Al<sub>3</sub>Co<sub>6</sub>TaTi<sub>2</sub> (space group Pmm2), (001) plane strained biaxially by +1.5% by DFT (LDA) => density of states within about 0.4 eV of the Fermi level 0.773 states/eV per atom, largest spin moment on one atom 0.001 μB
Cl<sub>3</sub>HgLi (space group Pm-3m) by DFT-r2SCAN => formation energy -0.9 eV/atom
MnWCoNi (space group Fmmm), +1.5% biaxial strain in the (001) plane by DFT (LDA) => longest distance from W to its first shell of neighbours 2.727 Å, strain normal to the (001) plane -1.000 %
O<sub>4</sub>RuTi (space group P2<sub>1</sub>/c) by DFT-PBEsol (remark: doubtful: it includes the strain energy of another functional's geometry) => formation energy -1.9 eV/atom
CrO<sub>5</sub>Pb<sub>2</sub> (space group C2/m) by PET-MAD-S 1.6 (machine-learned potential) => volume 16 Å³/atom [expt.: volume 16.03 Å³/atom (diffraction)]
Se<sub>3</sub>W (space group P6/mmm) by DFT-PBE => bulk modulus 57 GPa
Rh by DFT (LDA) => elastic constant C44 223.6 GPa, Poisson's ratio (Hill average) 0.257, longitudinal speed of sound in a polycrystal 6.606 km/s, transverse speed of sound in a polycrystal 3.776 km/s, elastic Debye temperature 528.2 K [expt.: C44 184 GPa (fcc, 300 K), Poisson's ratio 0.26 (polycrystal, 295 K), longitudinal speed of sound 6190 m/s, transverse speed of sound 3465 m/s (polycrystal, 293 K), Debye temperature 480 K (fcc)]
In5Ga3Te8 (space group P3m1) by MACE-MPA-0+D3(BJ) (machine-learned potential) => volume 33 Å³/atom
NbSeTe (space group R3m) by r2SCAN+rVV10 => density of states at the Fermi level 0.875 states/eV per atom, mean Fermi velocity 2.883 10⁵ m/s
Ba<sub>3</sub>O<sub>9</sub>PbTi<sub>2</sub> (space group Amm2) by SevenNet-l3i5 (machine-learned potential) => volume 14 Å³/atom
MoO<sub>6</sub>W (space group P2<sub>1</sub>), ε_[100] = +0.75%, uniaxial by DFT-r2SCAN => lattice constant a 3.961 Å, density 5.661 g/cm³, mean distance to the nearest neighbour 1.782 Å, shortest distance from W to its first shell of neighbours 1.765 Å, longest distance from W to its first shell of neighbours 2.202 Å
Al<sub>2</sub>Ba<sub>3</sub>Hf<sub>3</sub> (space group P-4m2), 1.5 GPa by DFT-PBEsol => change in volume -3.746 %
L10 NiFe (space group P4/mmm), started as Cmmm by DFT-PBEsol => magnetic moment 1.6 μB/atom [expt.: Fe0.5Ni0.5 (alloy, Fm-3m): saturation moment per atom 1.56 μB (single crystal, 300 K, disordered, volume magnetization)]
PdCd (space group P-6m2) by revPBE => volume 18 Å³/atom [expt.: PdCd (P4/mmm): volume 16.64 Å³/atom (diffraction)]
GaHgInTe<sub>4</sub> (space group I-4), (001) plane strained biaxially by +2.25%, remaining dimensions unchanged by DFT-PBE => hole mass (harmonic mean over directions) 0.177 m_e, energy relative to the unstrained cell 4.947 meV/atom, mean in-plane stress, positive in tension 0.935 GPa
K2Y2S3O (space group Pm) by DFT-PBE (remark: doubtful) => electron effective mass 0.60 m_e